At the r²SCAN level, BaTi2Ge2Te3 (No. 63) shows a V/N of 26.9 A^3/atom.
At the r2SCAN+rVV10 level, MgGe3Te4 (No. 8) shows a V/N of 26.8 A^3/atom.
At the r²SCAN level, LaSb2O (No. 31) shows a V/N of 26.2 A^3/atom.
According to r²SCAN, Ca2ReO4(AsO4) (No. 82) has a V/N of 12.4 A^3/atom.
At the r²SCAN level, NaCoGe2O6 (P-31m) shows a V/N of 11.8 A^3/atom.
At the r²SCAN level, CuSc3Zr4N8 (No. 166) shows a V/N of 11.7 A^3/atom.
At the r²SCAN level, BiInTe2 (No. 160) shows a V/N of 35.6 A^3/atom.
At the r²SCAN level, FeB-type hafnium monosilicide (No. 62) shows a V/N of 16.9 A^3/atom. In the lab, it shows a volume of 16.97 Å³/atom (diffraction).
At the HSE06 level, AgI (Fm-3m) shows a V/N of 29.2 A^3/atom. Experimentally, AgI (P6mm) has a volume of 34.45 Å³/atom (diffraction).
At the r²SCAN level, Zn3HfNbN5 (No. 4) shows a V/N of 12.9 A^3/atom.
According to r²SCAN, NbMo2Ga (No. 216) (NM calculation) has a V/N of 15.9 A^3/atom.
According to r2SCAN+rVV10, ordered Mg0.5Cd0.5In (No. 216) has a V/N of 23.6 A^3/atom.
At the r2SCANh level, HfZrO (Cmmm) shows a V/N of 15.7 A^3/atom.
According to r2SCAN+rVV10, AlAs7 (P212121) has a V/N of 25.8 A^3/atom.
According to HSE06, Ba2Te7O16 (No. 5) has a V/N of 18.6 A^3/atom.
According to r2SCAN+rVV10, Hf3Nb3Sb2 (R32) has a V/N of 19.6 A^3/atom.
According to r²SCAN, LuSc3Mo4C8 (No. 166) has a V/N of 11.3 A^3/atom.
According to r2SCAN+rVV10, NaY6Bi2MgTe6 (No. 156) has a V/N of 30.6 A^3/atom.
According to r²SCAN, Rb3Ba2Cu2 (No. 187) has a V/N of 56.0 A^3/atom.
At the r2SCAN+rVV10 level, LiAlSi3As4 (No. 26) shows a V/N of 22.1 A^3/atom.
According to HSE06+D3, KZnGaAs2 (No. 62) has a V/N of 21.9 A^3/atom.
At the r²SCAN level, lanthanum metaborate (No. 173) shows a V/N of 9.1 A^3/atom. In the lab, LaB3O6 (C2/c) shows a volume of 10.60 Å³/atom (diffraction).
According to r2SCAN+rVV10, ordered Mg2.75Hg0.25As2 (No. 80) has a V/N of 23.7 A^3/atom.
According to r2SCAN+U, Ca2CuOsO6 (No. 2) has a V/N of 11.6 A^3/atom.